DFT results

When Al₃NP₂ (P3m1) is calculated with DFT (r2SCAN), the lowest optical phonon at the zone centre (negative if imaginary) is 99.88 cm⁻¹.
When Hf₃CN₂ (Immm) is calculated with hybrid DFT (HSE06), the density of states within about 0.2 eV of the Fermi level is 0.208 states/eV per atom.
We ran PBEsol+DMFT on Mn₃Co₅RuBi₃ (Imm2) and found that its largest lasting moment of a d shell in the paramagnet is 3.692 μB and its largest instantaneous moment of a d shell is 3.810 μB.
We ran Stillinger-Weber (force field) on HgZnSe2 (P3m1) and found that its elastic constant C44 is 18.19 GPa, its Poisson's ratio (Hill average) is 0.328, its longitudinal speed of sound in a polycrystal is 3.593 km/s, its transverse speed of sound in a polycrystal is 1.817 km/s and its elastic Debye temperature is 206.6 K.
We ran rMS-RPBEl on Si4GeC3 (P-43m) (-1.6% biaxial strain in the (001) plane) and found that its volume is 12.6 Å³/atom.
We ran PET-MAD-S 1.6 (machine-learned potential) on Ag₄Hg (Immm) and found that its lowest optical phonon at the zone centre (negative if imaginary) is 47.86 cm⁻¹.
We ran PBEsol on HSE06 bands + spin-orbit coupling on RbRhSe₂ (R3m) and found that its electron mobility at 300 K (mean over directions) is 205.1 cm²/(V s), its electron mobility at 300 K (in the basal plane) is 259.6 cm²/(V s) and its electron mobility at 300 K (along c) is 96.28 cm²/(V s).
When 3R β-CuCNS (R3m) is calculated with vdW-DF-cx, the volume is 17.1 Å³/atom. When CuCNS (Pbca) is measured, the volume is 16.53 Å³/atom (diffraction).
When La₂ScSn₂ (Immm) (lattice fixed to that of La₂ScGe₂) is calculated with DFT (r2SCAN), the electron-phonon coupling constant λ is 0.304 and the electrons' mean free path at 300 K is 4.750 nm.
When MgBeZn2Te4 (R3m) (-0.8% biaxial strain in the (10-10) plane) is calculated with hybrid DFT (HSE06), the lattice constant c is 42.28 Å, the density is 4.972 g/cm³, the mean distance to the nearest neighbour is 2.584 Å, the shortest distance from Te to its first shell of neighbours is 2.420 Å, the longest distance from Te to its first shell of neighbours is 2.787 Å and the strain normal to the (10-10) plane is 0.623 %.
When ordered Ga₀.₄Sc₀.₄Al₀.₂N (R3m) (pressure: 6 GPa) is calculated with GW (G0W0@HSE06), the calculated band gap is 1.96 eV.
When RhPtAl₂ (P4/mmm) is calculated with hybrid DFT (HSE06), the bulk modulus is 212 GPa.